## Mo$_{4}$S$_{4}$Se$_{3}$Te (space group P3m1, #156), +2.25% equibiaxial strain in (0001)
GFN1-xTB (tight binding) results
remark: doubtful: it relaxed to a cell whose proportions differ from the given one's by over 8%
volume: 19.6 Å³/atom

## Ru (space group Fm$\bar{3}$m, #225)
PBEsol results
density of states within about 0.2 eV of the Fermi level: 1.055 states/eV per atom
mean Fermi velocity: 6.903 10⁵ m/s
shear modulus (Hill average): 206.8 GPa
Young's modulus (Hill average): 515.4 GPa
elastic constant C11: 520.8 GPa
elastic constant C12: 247.0 GPa
measured: Ru (P63/mmc): Young's modulus = 414 GPa (annealed); Ru (hcp, P63/mmc): shear modulus = 173 GPa (298 K, annealed)

## Ni-Mn-Cu compound Ni$_{4}$MnCu$_{3}$ (space group I4/mmm, #139), +1% equibiaxial strain in (001)
PBE results
net moment: 0.60 μB/atom

## CaF2-type Ga$_{2}$Pt
PET-OMat-S (machine-learned potential) results
volume: 18.2 Å³/atom
measured: volume = 17.21 Å³/atom (diffraction)

## ZrTi$_{2}$N$_{3}$ (zirconium titanium nitride) (space group I4/mmm, #139), uniaxial [100] strain of -4.5%
PBE results
volume: 10.3 Å³/atom

## Pb5SnO6, sheet
PBE results
lattice constant a: 4.181 Å
lattice constant b: 11.54 Å
mean distance to the nearest neighbour: 2.292 Å
height between the outermost atoms: 2.435 Å

## SnS$_{2}$ (tin sulfide) (space group Fd$\bar{3}$m, #227), uniaxial [110] strain of -1%
HSEsol results
calculated band gap: 1.91 eV
measured: unstrained SnS2 (hexagonal, P-3m1): band gap = 2.3 eV

## Sr$_{2}$NbTiO$_{6}$ (strontium niobium titanium oxide) (space group P4/mmm, #123)
WC results
remark: doubtful: it includes the strain energy of another functional's geometry
energy of formation: -3.11 eV/atom

## CaAl$_{2}$ZrO$_{6}$ (calcium aluminum zirconium oxide) (space group R32, #155), under an applied pressure of 4.5 GPa
MACE-MPA-0+D3(BJ) (machine-learned potential) results
volume: 9.7 Å³/atom

## RuIrCuPt (space group P4mm)
PBE results
energy of formation: -0.04 eV/atom

## Mn-Fe compound MnFe (space group P4/mmm, #123)
PBEsol results
remark: doubtful
density of states within about 0.2 eV of the Fermi level: 1.480 states/eV per atom
mean Fermi velocity: 3.243 10⁵ m/s

## Ta$_{3}$SbN$_{4}$O$_{4}$ (space group Cm, #8)
r2SCAN results
energy of formation: -1.72 eV/atom